Calculations on trigonal Be2 F5 K1 (space group P321, trigonal) with r2SCAN meta-GGA yield a density of 2.40 g/cm³, an energy above competing phases of 2 meV/atom and a cohesive energy of 5.03 eV/atom.

With r2SCAN meta-GGA, we obtain for a (110)-oriented cubic Al2 Ba1 surface (space group Fd-3m, cubic) a work function of 2.87 eV.

Calculations on the (0001) surface of RbCu6Sb2 (space group R-3m) with r2SCAN meta-GGA yield a work function of 1.42 eV.

With HSE06 hybrid DFT, we obtain for orthorhombic Br1 Nb1 O2 (space group Cmcm, orthorhombic) a theoretical band gap of 1.96 eV.

Experiment gives YRe2 (P63/mmc) a formation enthalpy of -32.45 kcal/mol (298 K). With DFT (PBE), we obtain for MgZn2-type YRe2 an energy of formation of -0.21 eV/atom.

With HSE06 hybrid DFT, we obtain for scheelite ZrGeO4 a theoretical least direct gap of 5.96 eV and a theoretical band gap with spin-orbit coupling of 5.80 eV.

Calculations on Eu2NiRhI (space group P-6m2) with r2SCAN+rVV10 yield a density of 7.62 g/cm³, an energy above competing phases of -36 meV/atom, a cohesive energy of 4.24 eV/atom and a states at Fermi level of 1.26 per eV per atom.

With HSE06 hybrid DFT, we obtain for cubic Ca2 H6 Os1 (space group Fm-3m, cubic) a theoretical least direct gap of 4.00 eV.

Calculations on orthorhombic As2 Na2 Pd1 (space group Cmcm, orthorhombic) with HSE06 hybrid DFT yield a theoretical least direct gap of 1.05 eV.

Calculations on Li2SiTeO6 (space group P-1) with DFT (PBE) yield a net moment of 0.00 μB/atom.

With r2SCAN, we obtain for diamond (C) doped with boron to 10^19.9 cm⁻³ at a growth temperature of 1700 °C a log10 of the holes per cm³ of 19.27, a log10 of the solubility per cm³ of 20.28 and a supersaturation of -0.364 eV.

Measurements on O7 P2 Zn2 (α, C2/c) find a density of 4.13 g/cm³ (single crystal, X-ray density, X-ray diffraction). With r2SCAN meta-GGA, we obtain for monoclinic O7 P2 Zn2 (space group P2_1/c, monoclinic) a density of 4.20 g/cm³, an energy above competing phases of -15 meV/atom and a cohesive energy of 4.87 eV/atom.

With r2SCAN meta-GGA, we obtain for rhombohedral Al1 C2 Li1 O6 (space group R-3, rhombohedral) an energy of formation of -2.10 eV/atom.

Calculations on a (0001)-oriented trigonal I6 Mg2 Pb1 surface (space group P-3m1, trigonal) (another cut) with r2SCAN+rVV10 yield a surface energy of 0.10 J/m2.

With RPBE, we obtain for Os(0001) at +2% strain, 25 °C, 100 Pa (remark: counted from water less hydrogen) an energy of adsorbed O of -0.20 eV.

Experiment gives Co23B6 (Fm-3m) a volume of 9.87 Å³/atom (diffraction). Calculations on Co23B6 (space group Fm-3m) with r2SCAN meta-GGA yield a volume of 9.6 Å³/atom.

Calculations on VV (q = 0) in zinc-blende SiC with one Ge side atom and strain components (+2%, +2%, −2%) with PBE (216 sites) yield a zero-field splitting D of 782.1 MHz, a contact coupling a of ¹³C at C1 of 60.7 MHz and a dipolar coupling b of ¹³C at C1 of 21.1 MHz.

Calculations on the (111) surface of LuNiSi3 (space group Cmmm) (no spin) with r2SCAN meta-GGA yield a work function of 4.11 eV.

Calculations on orthorhombic F5 K1 Te1 (space group Pbcm, orthorhombic) with r2SCAN meta-GGA yield a net moment of 0.00 μB/atom.

With HSE06 hybrid DFT, we obtain for orthorhombic Al1 I1 Te1 (space group Pmmn, orthorhombic) a theoretical band gap of 1.20 eV.

With r2SCAN+rVV10, we obtain for a (110)-oriented cubic H1 N1 Th1 surface (space group F-43m, cubic) an ionization energy of 3.68 eV.

Calculations on orthorhombic K4 Se4 Sn1 (space group Pnma, orthorhombic) with r2SCAN+rVV10 yield an energy of formation of -1.21 eV/atom.

With the study of adsorption in HSE06+D4 (starting from r2SCAN's structures), we obtain for a (130)-oriented orthorhombic Ag1 Cu1 S1 surface (space group Cmcm, orthorhombic) an adsorption energy of H by HSE06+D4 of 1.05 eV.

With r2SCAN+rVV10, we obtain for a (101)-oriented monoclinic S1 Se1 Zr1 surface (space group P2/m, monoclinic) a surface energy of 0.26 J/m2.